First-principles data

[WC] V₃Co in No. 223: computed band gap = 0.00 eV
[OFR2] beta-zirconium monosilicide in No. 63, (010) biaxial strain, ε = +2%: density of states within about 0.2 eV of the Fermi level = 0.308 states/eV per atom, energy relative to the unstrained cell = 13.62 meV/atom, mean in-plane stress, positive in tension = 6.061 GPa
[PBEsol] In2GaAlP4 in P-4m2: lowest optical phonon at the zone centre (negative if imaginary) = 61.81 cm⁻¹, mean lattice thermal conductivity at 300 K = 35.23 W/(m K), lattice thermal conductivity across the c axis at 300 K = 38.92 W/(m K), lattice thermal conductivity along the c axis at 300 K = 27.86 W/(m K), mean lattice thermal conductivity at 300 K with a single isotope of each element = 35.60 W/(m K)
[HSE06] CaCuGe in No. 129: density of states within about 0.2 eV of the Fermi level = 0.414 states/eV per atom
[PBEsol+SOC] PtZn2 in P-3m1: volume = 14.3 Å³ per atom
[r2SCAN] beta-aluminium titanate: density = 3.720 g/cm³, mean distance to the nearest neighbour = 1.849 Å, lattice constant a = 3.592 Å, lattice constant b = 9.347 Å, lattice constant c = 9.670 Å, mean distance from the Al site to its 6 nearest neighbours = 1.917 Å [experiment: density 3770 kg/m³, or 3.77 g/cm³ (tialite), a = 3.593, b = 9.431, c = 9.637 Å (orthorhombic pseudobrookite type, powder, 300 K, Cmcm setting, time-of-flight neutron diffraction, on the paper's own axes)]
[LDA] Ag₄SnSb in No. 99: density of states within about 0.2 eV of the Fermi level = 0.295 states/eV per atom
[TM] ZrAuSn₂ in No. 123, fixed ZrAuGe₂ cell: density of states within about 0.2 eV of the Fermi level = 0.478 states/eV per atom
[PET-OMat-S (machine-learned potential)] HgSbAs in No. 160 (remark: doubtful: it relaxed to a cell whose proportions differ from the given one's by over 8%): bulk modulus = 15 GPa
[MACE-MPA-0 (machine-learned potential)] rhombohedral lanthanum orthoferrite, pressurized to 2.5 GPa: volume = 12.4 Å³ per atom [experiment: LaFeO3 (Pnma) at ambient pressure: volume 12.14 Å³/atom (275 K, diffraction)]
[BEEF-vdW] Sr3Cr2O6 in I4/mmm (remark: doubtful: it includes the strain energy of another functional's geometry): formation energy = -2.51 eV per atom
[PBEsol] GeSiO₄ in No. 65, (001) biaxial strain, ε = -3%: volume = 8.3 Å³ per atom
[PBEsol] MgHgTe₂ in No. 12: lowest optical phonon at the zone centre (negative if imaginary) = -34.32 cm⁻¹
[HSE12s] Ge3C in P-3m1: computed band gap = 0.00 eV
[AM05] Cd₂Mg₂STe₃ in No. 156: hole mass (harmonic mean over directions) = 0.305 m_e
[PBEsol] PtGeSTe in C2/m: mean distance from the Pt site to its 6 nearest neighbours = 2.696 Å
[PBEsol] Be3N2 in P63/mmc (remark: without LO-TO splitting): highest zone-center phonon frequency = 1108 cm⁻¹
[PBEsol] MgPd₃Cu₂ in No. 164: density of states within about 0.2 eV of the Fermi level = 0.222 states/eV per atom, shear modulus (Hill average) = 55.34 GPa, Young's modulus (Hill average) = 148.3 GPa, elastic constant C11 = 264.3 GPa, elastic constant C12 = 115.8 GPa, elastic constant C13 = 87.03 GPa
[SevenNet-0 (machine-learned potential)] RuAl₃ in No. 223: formation energy = -0.52 eV per atom
[LDA+SOC] Pb₃Si₄Ge₇ in No. 160: density of states within about 0.4 eV of the Fermi level = 0.185 states/eV per atom
[PET-OMat-S (machine-learned potential)] ZnSnAsSb in No. 160: lowest optical phonon at the zone centre (negative if imaginary) = 30.14 cm⁻¹, mean lattice thermal conductivity at 300 K = 6.152 W/(m K), lattice thermal conductivity across the c axis at 300 K = 7.672 W/(m K), lattice thermal conductivity along the c axis at 300 K = 3.114 W/(m K), mean lattice thermal conductivity at 300 K with a single isotope of each element = 6.272 W/(m K)
[vdW-DF2] TaW3Mo3Al in R3: density of states within about 0.2 eV of the Fermi level = 0.849 states/eV per atom
[PBEsol+U+D3(BJ)-ATM] VSbO₅ in No. 129 (remark: doubtful: it relaxed to a cell whose proportions differ from the given one's by over 8%): hole mass (harmonic mean over directions) = 1.627 m_e, shear modulus (Hill average) = 34.82 GPa, Young's modulus (Hill average) = 89.06 GPa, elastic constant C11 = 184.7 GPa, elastic constant C12 = 101.2 GPa
[HSE06] Ca2AgIn in P4/mmm (remark: doubtful: the k-mesh, or the interpolation on it, may be too coarse): lowest optical phonon at the zone centre (negative if imaginary) = 59.48 cm⁻¹
[GAM] MnGaGe in P4/nmm: volume = 16.4 Å³ per atom
[PBEsol+SOC] TaIr in No. 65: density of states within about 0.2 eV of the Fermi level = 0.768 states/eV per atom
[r2SCAN] Mg₂HgZn₂O₅ in No. 160, pressurized to 6 GPa: change in volume = -4.284 %
[MS-B86bl] YPdRhGe₂ in No. 119: volume = 17.7 Å³ per atom
[r2SCAN50+SOC] CsKRb₃F₅ in No. 8: computed band gap = 11.13 eV
[LAK] aluminum diboride in No. 191: computed band gap = 0.00 eV
[vdW-DF] Co₄Al₅Si₃ in No. 215: formation energy = -0.34 eV per atom
[r2SCAN] Ta₃Sb in No. 223: volume = 18.3 Å³ per atom [experiment: volume 18.24 Å³/atom (diffraction)]